Crystal	Symmetry	Case	Functional	Remark	Result	experiment
bilayer Ruddlesden-Popper Mo₂Sr₃O₇	-	biaxially strained by +1% in the (001) plane	PET-OMAD-S (machine-learned potential)	-	strain energy 2.313 meV/atom; average in-plane normal stress (+ tensile, − compressive) 2.798 GPa	-
WMoN2	P3m1	-	PET-OMat-S (machine-learned potential)	-	elastic stiffness coefficient c44 208.7 GPa; VRH Poisson's ratio 0.265; vL (polycrystal) 7.157 km/s; polycrystalline shear wave velocity 4.048 km/s; θD^el 618.2 K	-
Cu2SnS3	Cc	+1.2% biaxial strain in the (001) plane	r2SCAN	-	volume 20.3 Å³ per atom	unstrained Cu2SnS3 (Cc): volume = 20.11 Å³/atom (diffraction)
GeSn₂C₂	R3m, No. 160	-	rev-vdW-DF2	-	electronic density of states near the Fermi level (within about 0.2 eV) 0.281 states/eV per atom	-
ordered W₀.₅Mo₀.₅S₂	P6̄m2, No. 187	-	GW (G₀W₀@PBE)	-	calculated bandgap energy 1.25 eV	W0.5Mo0.5S2 (alloy, P63/mmc): band gap = 1.4 eV (photoluminescence at ambient conditions)
TiS2	P-3m1	+1.5% biaxial strain in the (0001) plane	PBE+D3(BJ)	without LO-TO splitting	highest phonon wavenumber at q = 0 (without LO–TO splitting) 369 cm⁻¹	-
HfSnSSe3	P3m1	-1% biaxial strain in the (0001) plane	MACE-MPA-0+D3(BJ) (machine-learned potential)	-	strain energy 2.054 meV/atom; average in-plane normal stress (+ tensile, − compressive) -1.373 GPa	-
monoclinic ZrO2	P21/c	+1% biaxial strain in the (001) plane	PBEsol	-	conduction-band effective mass 1.45 m_e	-
ordered Sc₂Se₁.₅Te₁.₅	P2/m, No. 10	-	rev-vdW-DF2	-	formation energy per atom -1.45 eV atom⁻¹	-
Al2TaNbO8	Cm	-2% biaxial strain in the (001) plane	PBE	doubtful	harmonic average of the effective mass of holes over crystal directions 1.450 m_e	-
Ti4Cu5Ni	P4/mmm	on the lattice of Ti4Co5Ni	PBEsol	-	spin polarization near EF 6.57 %	-
corundum vanadium(III) oxide	-	-	PBE	doubtful	electronic density of states near the Fermi level (within about 0.2 eV) 0.273 states/eV per atom; spin polarization near EF 29.84 %	-
cubic cesium thallium trichloride	Fm3̄m, No. 225	-	LDA	-	conduction-band effective mass 0.21 m_e	-
MnCs₂P₂O₇	Cc, No. 9	-	PBE+U	-	cell parameter a 7.802 Å; length of lattice vector b 13.12 Å; lattice constant c 10.35 Å; angle between the a and c axes of the conventional cell 112.1 °	-
fluorite-type PtAl2	Fm-3m	-	r2SCAN	-	electronic density of states near the Fermi level (within about 0.2 eV) 0.376 states/eV per atom; Fermi-surface average of vF 10.41 10⁵ m/s; GH 44.61 GPa; VRH-averaged elastic modulus E 121.2 GPa; elastic stiffness coefficient c11 192.8 GPa; elastic stiffness coefficient c12 118.3 GPa	-
manganese vanadium oxide (MnVO₄)	P2₁/c, No. 14	biaxially strained by +2.4% in the (010) plane	PBE	-	calculated bandgap energy 0.00 eV	-
cadmium selenide	Fm3̄m, No. 225	-	PBEsol	-	volume 22.4 Å³ per atom	CdSe (P63mc): volume = 28.05 Å³/atom (diffraction)
Cd₂Co₆CN	P4/mmm, No. 123	-	PBE	-	formation energy per atom 0.07 eV atom⁻¹	-
MgIn3	P4/mmm	started as P4/mmm	SevenNet-l3i5 (machine-learned potential)	-	elastic stiffness coefficient c11 38.35 GPa; elastic stiffness coefficient c12 32.95 GPa; elastic stiffness coefficient c13 31.41 GPa; elastic stiffness coefficient c33 38.33 GPa; elastic stiffness coefficient c44 -0.61 GPa	-
MgZnSe2	R3m	at 0.5 GPa	PBEsol	-	volume 24.0 Å³ per atom	-
gallium selenide	-	2D sheet	HSE06	-	calculated bandgap energy 3.09 eV	-
ordered Hf₀.₅Zr₀.₅O₂	P4̄m2, No. 115	under 8 GPa	PBEsol	without LO-TO splitting	highest phonon wavenumber at q = 0 (without LO–TO splitting) 688 cm⁻¹	-
hafnium niobium titanium oxide (HfNbTi₂O₈)	Pmmm, No. 47	biaxially strained by -1% in the (100) plane	PBE	doubtful	electronic density of states near the Fermi level (within about 0.4 eV) 0.340 states/eV per atom; spin polarization near EF 21.01 %	-
lanthanum yttrium aluminum oxide (LaYAl₂O₆)	Imm2, No. 44	-	PBEsol	-	formation energy per atom -3.39 eV atom⁻¹	-